We ran PBE+D4 on Al4As7Ga4Sb (Pm) (-2% uniaxial strain along [001]) and found that its CBM effective mass is 0.07 m₀.

We ran PBE on PtTe4Ti (P2/m) (at 6 GPa) and found that its net spin moment is 0.00 μB per atom.

When AgBrClLi (P4/mmm) (+1.2% biaxial strain in the (100) plane) is calculated with PBE0@PBE, the calculated smallest direct gap is 5.031 eV.

We ran r²SCAN on CdHgZr2S6 (R32) and found that its calculated smallest direct gap is 1.567 eV.

We ran PET-OMAD-S (machine-learned potential) on Sc4AlN5 (R-3m) and found that its Hill shear modulus is 154.5 GPa, its Young's modulus (Voigt–Reuss–Hill average) is 371.8 GPa, its single-crystal elastic constant C11 is 428.3 GPa, its single-crystal elastic constant C12 is 104.4 GPa, its single-crystal elastic constant C13 is 93.80 GPa and its single-crystal elastic constant C33 is 436.9 GPa.

When CuMnO2 (C2/m) (-0.75% uniaxial strain along [010]) is calculated with PBEsol, the cell length a is 5.533 Å, the b lattice parameter is 2.854 Å, the lattice parameter c is 5.849 Å, the ρ is 5.564 g/cc, the mean NN distance is 1.846 Å and the distance from oxygen to the closest atom in its first coordination shell is 1.820 Å. When CuMnO2 (C2/m) is measured, a = 5.592, b = 2.883, c = 5.892 Å (on the paper's own axes). When unstrained CuMnO2 (crednerite, C2/m) is measured, the density is 5.46 g/cm³ (calculated from X-ray cell).

When MoSi2-type AlAu2 (I4/mmm) is calculated with r²SCAN, the wavenumber of the lowest-lying optical phonon at the Brillouin zone centre (negative if imaginary) is 86.22 1/cm.

We ran PBEsol on Co4Cu (Cm) and found that its density of states within about 0.2 eV of the Fermi energy is 0.997 states/eV per atom, its spin polarization near the Fermi level is -66.44 % and its max. atomic spin moment ms is 1.566 μ_B.

When HfO4V (I-4m2) (started as I-4m2) is calculated with PBEsol, the enthalpy of formation is -2.96 eV per atom.

We ran PBE+U on F6NiTi (Fm-3m) and found that its incompressibility is 79 GPa.

We ran PBE+U on Ba2F6Mn (Cmce) and found that its max. atomic spin moment ms is 4.660 μ_B.

We ran GW (G0W0@PBE) on cuprite (Cu2O) and found that its calculated smallest direct gap is 0.934 eV. Measurements on it find a band gap of 2.1 eV (cuprite).